Calculated properties

Calculations on Sn₅Si (space group P-3m1) with r²SCAN yield an elastic constant C44 of 24.21 GPa, a Poisson's ratio (Hill average) of 0.251, a Vickers hardness (empirical estimate) of 4.293 GPa, a longitudinal speed of sound in a polycrystal of 4.026 km/s, a transverse speed of sound in a polycrystal of 2.321 km/s and an elastic Debye temperature of 240.2 K.
With PBE, we obtain for rock-salt ZrN (space group Fm-3m) an elastic constant C44 of 119.6 GPa, a Poisson's ratio (Hill average) of 0.251, a longitudinal speed of sound in a polycrystal of 7.937 km/s, a transverse speed of sound in a polycrystal of 4.576 km/s and an elastic Debye temperature of 656.0 K. When it is measured, the C44 is 138 GPa (295 K, neutron scattering), the Poisson's ratio is 0.25 and the Debye temperature is 515 K (B1, calorimetric, computed per mole of metal atoms, not per mole of all atoms, low-temperature specific heat).